Computed values

Crystal; Space group; Case; Theory; Remark; Result; measured
HgGaAlSiAs4; I-4; (103)-oriented surface; DFT-r2SCAN; -; surface formation energy 0.66 J m⁻²; -
ZrCoGe; P-62m; -; DFT-r2SCAN; -; "shear modulus μ 88 GPa; Young's modulus 221 GPa"; -
In2GaAlSiTe4; P1; -; strained cells' stresses (r2SCAN+rVV10); -; longitudinal modulus M passed to AMSET 65 GPa; -
Li2Mg2S3; R-3m; -; r2SCAN+rVV10; -; magnetic moment 0.00 μ_B/atom; -
K3SrTe; P4/nmm; -; DFT-r2SCAN; -; volume 61.8 Å3/atom; -
CdZn2I6; Fdd2; (311)-oriented surface; r2SCAN+rVV10; -; surface formation energy 0.18 J m⁻²; -
Pd3BeZn2; P4/mmm; -; DFT-PBEsol; -; computed E_gap 0.00 eV; -
Cs2HgSnSe4; I-42m; -; DFT-r2SCAN; -; high-frequency dielectric constant ε_∞ (r2SCAN) 5.37; -
KCdCl3; Pnma; gap: HSE06, wavelength: 589, thickness: 500; an independent-particle absorption spectrum (r2SCAN+rVV10, shifted to HSE06's gap); -; "computed absorption onset offset E_onset − E_g 0.19 eV; optical constant n at 589 nm 1.79; refractive-index anisotropy at 589 nm 0.020"; refractive index 1.708 (powder, at 589 nm, middle principal value, grain immersion in white light)
NaCaTi2W2Co4GeAs5; Pm; -; DFT-r2SCAN; -; "shear modulus μ 59 GPa; Young's modulus 149 GPa"; -
Mo8BS16Br3; R32; -; r2SCAN+rVV10; -; enthalpy of formation -0.92 eV atom⁻¹; -
Sr2Hf7O16; R-3; -; DFT-HSE06; -; computed E_gap 6.14 eV; -
MgPdF6; R-3; temperature: 300; DFT-HSE06; -; "BTE-calculated κ_latt in the direction of easiest heat flow at room temperature (DFT-HSE06) 9.95 W m-1 K-1; mean lattice contribution to the thermal conductivity at room temperature with all elements monoisotopic (Boltzmann equation, HSE06) 8.17 W m-1 K-1; 4ph share of the total scattering rate of heat-carrying phonons at room temperature (HSE06 phonon BTE) 12.7 %; HSE06 BTE mean free path Λ_50 at 50% thermal conductivity accumulation at room temperature 32.6 nm; phonon thermal conductivity along a at room temperature from the BTE with HSE06 force constants 7.19 W m-1 K-1; bb component of the lattice thermal conductivity tensor at room temperature (BTE with HSE06 force constants) 7.19 W m-1 K-1"; -
LiPd3Ge2O6; C2/m; -; DFT-r2SCAN; -; "volumetric mass density 7.27 g/cm3; energy relative to competing phases -3 meV atom⁻¹; cohesive energy E_c 4.56 eV atom⁻¹; DOS(E_F) 0.11 per eV per atom"; -
LiCo2Ga3; P-3m1; (01-12)-oriented surface; DFT-r2SCAN; -; work function φ 4.18 eV; -
marcasite-type RuAs2; -; temperature: 300, bands: hse06, carriers: electrons, doping: 19; strained cells' levels (r2SCAN, without spin-orbit coupling); -; conduction-band deformation potential 1.5 eV; -
FeCoP2; P21/c; -; DFT-r2SCAN; -; "volumetric mass density 6.58 g/cm3; energy relative to competing phases -10 meV atom⁻¹; cohesive energy E_c 4.53 eV atom⁻¹; DOS(E_F) 0.14 per eV per atom"; -
MgHf2S4; Fd-3m; -; DFT-r2SCAN; -; "volumetric mass density 5.74 g/cm3; energy relative to competing phases 88 meV atom⁻¹; cohesive energy E_c 5.40 eV atom⁻¹; DOS(E_F) 0.43 per eV per atom"; -
Cs2AgSbTe4; Fddd; -; r2SCAN+rVV10; -; volume 39.5 Å3/atom; -
TaC; P6_3/mmc; -; r2SCAN+rVV10; -; "second-highest principal plasma energy divided by the highest 1; planar-surface α_s 33 %; visible light transmission (VLT) at 10 nm film thickness 35 %; −Re(ε)/Im(ε) at a wavelength of 633 nm 0.80; reflectance R at λ = 633 nm 66 %; difference in %R between polarizations (λ = 633 nm) 1 points"; -
Be5PoTe4; R3m; temperature: 300; Boltzmann equation in PET-MAD, on a structure that the potential relaxed and DFT didn't; -; "average κ_L at room temperature (MLIP, BTE) 32.94 W m-1 K-1; isotropic average of κ_l at room temperature in the absence of isotopic disorder (MLFF-based Boltzmann transport calculation) 45.61 W m-1 K-1; mean relative phonon linewidth at room temperature (BTE, machine-learning potential) 0.38 %; proportion of heat-carrying phonon scattering due to 4-phonon interactions at room temperature (Peierls-Boltzmann equation, machine-learning force field) 12.0 %; κ-weighted median phonon MFP (MLIP, BTE, 300 K) 113.4 nm"; -
ZnAlON; I2_12_12_1; -; r2SCANh; -; "ε_inf 4.05; wavenumber of the lowest optical phonon at the Γ point 165 cm-1; highest optical phonon frequency for q → 0 including the nonanalytic term 886 cm-1"; -
LaV2B6; Immm; -; DFT-r2SCAN; -; "phonon-limited resistivity at room temperature along the most conductive direction (r2SCAN) 15.39 μΩ cm; maximum-to-minimum directional resistivity ratio from the r²SCAN functional 1.53; Ziman resistivity ρ_e-ph at T = 77 K 0.88 μΩ cm; r2SCAN relative temperature coefficient of the electron-phonon resistivity, d(ln ρ)/dT, at room temperature 0.522 % per K; Drude relaxation time at room temperature (r2SCAN) 15.0 fs; unscreened plasma frequency ω_p from the r²SCAN functional 4.27 eV"; -
RhVO4; P2/c; spin-restricted; r2SCAN+U; -; "volumetric mass density 6.10 g/cm3; DOS(E_F) 0.06 per eV per atom"; -
RbCuAl2Te4; Ama2; -; r2SCAN+rVV10; -; "volumetric mass density 4.63 g/cm3; energy relative to competing phases 37 meV atom⁻¹; cohesive energy E_c 3.45 eV atom⁻¹"; -
Hf(SeO3)2; R-3; (0001)-oriented surface; r2SCAN+rVV10; -; surface formation energy 0.12 J m⁻²; -
K2BaBeI4Br2; Cmc2_1; -; DFT-HSE06; -; computed E_gap 5.13 eV; -
CaGa2O4; Pna21; -; r2SCANh; -; enthalpy of formation -2.48 eV atom⁻¹; -
NaCuO2; C2/m; temperature: 300; DFT-HSE06; -; component of the lattice thermal conductivity tensor along c at room temperature (DFT-HSE06, BTE) 5.15 W m-1 K-1; -
NH4In4IBr4; P-4; -; r2SCAN+rVV10; -; "volumetric mass density 4.77 g/cm3; cohesive energy E_c 2.91 eV atom⁻¹"; -
Sr3N; R-3c; -; DFT-r2SCAN; -; "shear modulus μ 8 GPa; Young's modulus 22 GPa"; -
NiPdO2; Pmmm; temperature: 300; Boltzmann equation in r2SCAN+U; without scattering by electrons; "isotropically averaged lattice contribution to the thermal conductivity at room temperature (DFT+U, r2SCAN functional) 96.1 W m-1 K-1; lowest directional κ_L at room temperature (r2SCAN+U, phonon BTE) 85.46 W m-1 K-1; κ_L,max/κ_L,min at room temperature from the r²SCAN+U phonon BTE 1.33"; -